{"compound": "AlAu2", "space_group": "I4/mmm", "system": "on the lattice of ScAu2", "method": "LAK", "density of states within about 0.2 eV of the Fermi level [states/eV per atom]": 0.299, "mean Fermi velocity [10⁵ m/s]": 11.02}
{"compound": "WC-type MoP", "system": "pressurized to 5 GPa", "method": "PBEsol", "lattice constant a [Å]": 3.182, "lattice constant c [Å]": 3.161, "density [g/cm³]": 7.605, "mean distance to the nearest neighbour [Å]": 2.423, "shortest distance from Mo to its first shell of neighbours [Å]": 2.423, "longest distance from Mo to its first shell of neighbours [Å]": 2.423, "observed": "MoP (P-6m2) at ambient pressure: a = 3.22, c = 3.19 Å; MoP (hexagonal, P-6m2) at ambient pressure: density = 7.34 g/cm³ (298 K)"}
{"compound": "Al4SSeTe2", "space_group": "P3m1, #156", "system": "uniaxial strain ε = +1% along [1-100]", "method": "PBE+D3(BJ)", "mean transverse strain [%]": -0.226}
{"compound": "CsKNiF6", "space_group": "F-43m", "method": "PBEsol", "mean electron effective mass [electron masses]": 3.63}